First-principles data

[DFT (r2SCAN)] Y2IrGe2 (C2/m): energy released on N2 uptake = 4.66 eV per molecule, first-step N2 uptake by mass = 2.7 %
[DFT (r2SCAN)] γ-copper(I) bromide (F-43m): calculated density = 5.27 g/cm3, energy above the convex hull of competing phases = 48 meV atom⁻¹, cohesive energy (E_coh) = 2.94 eV per atom [lab value: density 5.26 g/cm³ (γ, X-ray density), cohesive energy 557 kJ/mol (heats of formation)]
[r²SCAN+DMFT at 600 K with a fixed double counting] CaFe4As12 (Im-3), double counting: fixed, bands: r2scan, kelvin: 600: spectral weight on magnetic ions normalised to the total at the poorer edge of the DMFT energy gap, assigned 0 if there is no gap or a broad band sets it = 0.00 %
[r²SCAN+rVV10] Y2TaS5 (Pnnm): ΔEf = -1.9 eV per atom
[r²SCAN+U] GdMoO3 (Pnma) (remark: the magnetic order is undecided): maximum atomic magnetic moment μ_max = 6.84 μ_B, saturation magnetization = 0.00 T, energy of the lowest non-ferromagnetic order relative to the ferromagnetic state = -52 meV per magnetic atom
[r²SCAN+U] CuMgCoO3 (P21/c): ΔEf = -1.7 eV per atom
[DFT (r2SCAN)] Nb2W3Mo4(20-21) surface (P-3m1): surface energy σ = 3.4 J m⁻²
[DFT-PBEsol] MoMnC (P21/c): average volume per atom = 11 A^3/atom
[r²SCAN+DMFT at 600 K with a fixed double counting, paramagnetic] Fe9BeAl17 (I4mm): PM-state E_gap (DMFT) = 0.0 eV, max. local √⟨m_z²⟩ (DMFT) = 2.27 μ_B, long-time local moment from DMFT = 1.90 μ_B
[r²SCAN+rVV10] La3NbS5 (P21/m): calculated density = 5.10 g/cm3, energy above the convex hull of competing phases = 105 meV atom⁻¹, cohesive energy (E_coh) = 6.02 eV per atom, density of states at the Fermi level = 0.24 per eV per atom
[r²SCAN+DMFT at 600 K with a fixed double counting] K5Hf3Ti4Te14 (P-3m1), double counting: fixed, bands: r2scan, kelvin: 600: spectral weight on magnetic ions normalised to the total at the poorer edge of the DMFT energy gap, assigned 0 if there is no gap or a broad band sets it = 0.00 %
[DFT (r2SCAN)] HfVZn2 (Fm-3m): maximum atomic magnetic moment μ_max = 2.20 μ_B, saturation magnetization = 0.00 T, magnitude of the spin polarisation P at the Fermi energy = 0.00 %, energy of the lowest non-ferromagnetic order relative to the ferromagnetic state = -56 meV per magnetic atom
[DFT (r2SCAN)] Y2ZnGeO6 (P21/c): ΔEf = -2.8 eV per atom
[DFT (r2SCAN)] Sr3O2 (P-3m1): calculated density = 4.25 g/cm3, energy above the convex hull of competing phases = 135 meV atom⁻¹, cohesive energy (E_coh) = 4.46 eV per atom, density of states at the Fermi level = 0.43 per eV per atom
[r²SCAN+rVV10] Tl8BaCaTe6 (I4/m): average volume per atom = 33 A^3/atom
[r²SCAN+rVV10] Cu3VS3 (P63/mmc): ΔEf = -0.3 eV per atom
[DFT (r2SCAN)] FeTeSe (Pmn21): theoretical band gap = 0.0 eV
[PBEsol+DMFT at 600 K with a fixed double counting, paramagnetic] CrCoAl2 (P4/mmm), double counting: fixed, bands: pbesol, kelvin: 600: PM-state E_gap (DMFT) = 0.0 eV, largest long-lived local moment of the paramagnet along a single axis from dynamical mean-field theory = 2.41 μ_B, max. local √⟨m_z²⟩ (DMFT) = 2.96 μ_B
[r²SCAN+rVV10] Tm2Ge3Te6 (C2) (remark: 4f moments left out): net magnetization = 0.0 μB per atom
[DFT (r2SCAN)] strontium carbide (Cmcm): calculated density = 4.10 g/cm3, cohesive energy (E_coh) = 5.66 eV per atom, density of states at the Fermi level = 0.123 per eV per atom [lab value: SrC2 (tetragonal, I4/mmm): density 3.2 g/cm³]
[r²SCAN+U] cuprous ferrite (R3c): maximum atomic magnetic moment μ_max = 3.75 μ_B, saturation magnetization = 0.00 T, energy of the lowest non-ferromagnetic order relative to the ferromagnetic state = -177 meV per magnetic atom [lab value: CuFeO2 (delafosite, R-3m): ordered moment 4.4 μB (for Fe); CuFeO2 (delafossite, rhombohedral, R-3m): saturation moment per atom 1.25 μB (powder, in a saturating field, 8 K, pulsed-field magnetization)]
[r²SCAN+rVV10] NiTiTe4 (P-3m1): net magnetization = 0.0 μB per atom
[r²SCAN+rVV10] AcBN2 (P-1): elastic shear modulus = 58 GPa, Young modulus = 150 GPa
[DFT (r2SCAN)] CaSiAs2S6 (P1): calculated density = 2.62 g/cm3, energy above the convex hull of competing phases = 40 meV atom⁻¹, cohesive energy (E_coh) = 3.80 eV per atom